[HSE06+D3] Al2Se5 (C2/m, No. 12), isolated sheet, 1L: mean nearest-neighbour distance = 2.405 Å, thickness t measured between outermost atomic centres = 3.503 Å, unit cell dimension a = 3.757 Å, cell length b = 14.81 Å
[MACE-MPA-0 (machine-learned potential)] Ni3GeSe4(100) (I-42m, No. 121), slab thickness = 5.4 Å: specific surface energy = 0.47 J/m2
[PBEsol] Au7Pd5Ba (Imm2, No. 44), palladium-site platinum (Pt_{Pd}) (next to 7 Au and 3 Pd), 20% Pt doping: electronic density of states near the Fermi level (within about 0.4 eV) = 0.516 states/eV per atom
[HISS] InCd2NaS4(100) (I-42m, No. 121), slab thickness = 15.1 Å: calculated smallest direct gap = 2.673 eV
[MS-B86bl] Mg3Sc2Au2Zn (P-4m2), Hg substituting for Zn, 1 in 4: electronic density of states near the Fermi level (within about 0.4 eV) = 0.478 states/eV per atom
[PBEsol] Al3Ga4InP8 (Pm, No. 6), gallium-site germanium (Ge_{Ga}) (site 3 of 3), on 1 of 8 sublattice sites: ΔE_sub = 1.44 eV
[HSE06] GaIn4N5 (I-4, No. 82): calculated maximum gap around the Fermi energy = 0.896 eV, calculated energy gap between occupied and unoccupied states = 0.896 eV [experiment: Ga0.2In0.8N (alloy, P63mc): band gap 0.98 eV (film, 10 K, photoluminescence)]
[HISS] Au2Ag3Zn6, (001) film, about 10 Å thick (on the ordered crystal's own axes): calculated bandgap energy = 0.00 eV
[PBEsol] Sc2WRh9 (P4/mmm), Cd substituting for Sc, 1 in 8: electronic density of states near the Fermi level (within about 0.4 eV) = 0.869 states/eV per atom
[r²SCAN] Y8Sb3PTe4 (R-3m, No. 166), neutral yttrium vacancy (V_{Y}) (next to 3 Sb and 3 Te), pure-element reservoirs, 32-atom supercell: energy of formation = 1.86 eV
[LDA] hexagonal tripotassium bismuthide(0001) (P6_3/mmc, No. 194), slab thickness = 5.4 Å: calculated bandgap energy = 0.30 eV
[rVV10] HgAt2 (P42/nmc), Cu substituting for Hg, 1 in 8: ΔE_sub = 0.60 eV